* Mo2S2SeTe (Pm), sheet, 1 layer: rVV10 E_form -0.57 eV atom⁻¹
* Rh3Cu (R-3m), (11-20) slab, 8.0 Å thick: r²SCAN+SOC E_vac − E_F 4.38 eV
* Y3MnAu5 (R-3), Cu atom occupying an Au lattice site (Cu_Au) (8-fold site), site fraction 1/20: PBEsol DOS near E_F (about ±0.4 eV) 0.618 states/eV per atom, spin polarisation near the Fermi level -9.97 %, total magnetic moment per cell 15.72 Bohr magnetons, highest spin moment of any atom 3.904 Bohr magnetons
* SnSSe (F-43m), Cl atom occupying a S lattice site (Cl_S), site fraction 1/16: LDA calculated widest band gap in the vicinity of the Fermi level 0.342 eV, calculated HOMO-LUMO energy gap ΔE_HL 0.000 eV [measured: SnSSe (alloy, P-3m1): band gap 1.59 eV (nanostructure, diffuse reflectance)]
* Ca4YSe5 (I4/mmm): HSE06 calculated band-gap energy 0.00 eV
* Rh5Co (P-3m1): PBEsol elastic stiffness coefficient c13 142.4 GPa, elastic stiffness coefficient c33 539.0 GPa, elastic stiffness coefficient c44 141.2 GPa, highest spin moment of any atom 1.719 Bohr magnetons, ν (Hill average) 0.257, isotropic aggregate V_P 6.400 km/s
* MgMoFe4 (F-43m), Ti substituting for Mo, 1 in 4: r²SCAN (remark: doubtful) a-axis lattice constant 6.825 angstrom, avg. dopant–NN distance (16 neighbors) 2.869 angstrom, ΔV/V (per-atom volumes) -0.006 %
* gallium monoarsenide, Ru atom occupying a Ga lattice site (Ru_Ga), site fraction 1/16: PBEsol (remark: doubtful) substitution energy 2.21 eV